Simulation summary

| Crystal | Symmetry | System | Theory | Remark | Result | observed |
|---|---|---|---|---|---|---|
| AuAgIn | F-43m | - | DFT (PBEsol) | - | ΔE$_f$ -0.1 eV atom⁻¹ | - |
| tetragonal C$_3$Si$_2$Ti | I$\bar{4}$m2 | +3% biaxial strain in the (001) plane, other dimensions held | DFT (PBEsol) | doubtful | effective mass of electrons 0.31 m0 | - |
| hcp Zr | - | at 4 GPa | PET-OMAD-S (machine-learned potential) | - | mean atomic volume 22 Å³ per atom | Zr (P63/mmc) at ambient pressure: volume = 23.28 Å³/atom (diffraction) |
| zinc-blende BrCu | - | - | DFT (PBEsol) | - | mean atomic volume 22 Å³ per atom | volume = 23.09 Å³/atom (diffraction) |
| cubic AlNiRu$_2$ | F$\bar{4}$3m | - | DFT (PBEsol) | - | computed E$_{gap}$ 0.0 eV | - |
| LaZn | R-3m | - | PET-OMAD-S (machine-learned potential) | - | mean atomic volume 25 Å³ per atom | LaZn (Pm-3m): volume = 26.37 Å³/atom (diffraction) |
| zinc-blende CdSe | F$\bar{4}$3m | -0.8% biaxial strain in the (001) plane | DFT (PBEsol) | - | G$_{VRH}$ 15.19 GPa; VRH Young's modulus 41.61 GPa; total energy per atom referenced to zero strain 0.522 meV/atom; average in-plane stress (tensile positive) -0.321 GPa; Poisson's ratio from the Hill-averaged bulk and shear moduli 0.370 | CdSe (F-43m): Young's modulus = 53 GPa (film, on GaSb (211)B substrate, nanoindentation); unstrained CdSe (P63mc): shear modulus = 15.3 GPa, Poisson's ratio = 0.37 |
| tetragonal K$_3$Mg$_4$NaSb$_4$ | I4mm | - | DFT (PBEsol) | doubtful | directional harmonic mean hole mass ⟨1/m$_h$*⟩⁻¹ 0.309 m0 | - |